{"formula": "Na3Cu3OTe2", "sg": "P31m", "xc": "r2SCAN", "magnetic moment per atom [μB/atom]": 0.00}
{"formula": "CdSbS3", "sg": "P-1, no. 2", "xc": "r2SCAN+rVV10", "volume per atom [Å^3/atom]": 23.5}
{"formula": "CaCN2", "sg": "R-3m", "case": "window: 120 400", "observed": "highest zone-centre phonon = 2031 cm⁻¹ (powder, IR absorption)", "xc": "PBEsol", "position of the strongest Raman peak between 120 and 400 cm⁻¹ [cm⁻¹]": 248, "Raman efficiency of the most intense line between 120 and 400 cm⁻¹ [10⁻⁹ per cm and steradian]": 579.7, "total Raman dS/dΩ (non-LO modes, 120–400 cm⁻¹) [10⁻⁹ per cm and steradian]": 579.7, "Raman peak area ratio A(strongest, 120–400 cm⁻¹)/A(total above 50 cm⁻¹) for non-LO modes [%]": 77, "highest Γ-point phonon frequency without LO–TO splitting [cm⁻¹]": 2050}
{"formula": "Ga3Si5P2", "sg": "Pmma, no. 51", "xc": "PBEsol, at 300 K with vibrations", "vibrationally corrected PBEsol equilibrium volume at room temperature [Å^3/atom]": 20.52}
{"formula": "BaIr3Zn2", "sg": "P6/mmm, no. 191", "xc": "PBE", "volume per atom [Å^3/atom]": 18.5}
{"formula": "Na3NbO4", "sg": "Pmn2_1, no. 31", "xc": "r2SCAN", "bulk elastic modulus [GPa]": 45}
{"formula": "GaAcO3", "sg": "R-3c, no. 167", "xc": "r2SCAN, averaged at 300 K", "direction-averaged hole mass [m₀]": 1.33}
{"formula": "YNbCo2Ge4", "sg": "Immm", "xc": "r2SCAN", "formation enthalpy [eV/atom]": -0.45}
{"formula": "TlY(CO3)2", "sg": "R-3, no. 148", "xc": "r2SCAN", "crystal density [g/cm^3]": 4.67, "decomposition energy (negative if stable) [meV atom⁻¹]": 13, "atomisation energy per atom [eV/atom]": 5.92}
{"formula": "Tl2Mo3Te3", "sg": "P-6m2, no. 187", "xc": "r2SCAN+rVV10", "volume per atom [Å^3/atom]": 27.4}
{"formula": "Li2CuGe2", "sg": "I4_1/amd, no. 141", "xc": "PBEsol", "line resistivity at 8 nm linewidth and 300 K (square cross-section) [μΩ·cm]": 28.3}
{"formula": "Mg2TaN3", "sg": "Cmc2_1, no. 36", "xc": "HSE06", "calculated E_gap [eV]": 4.17}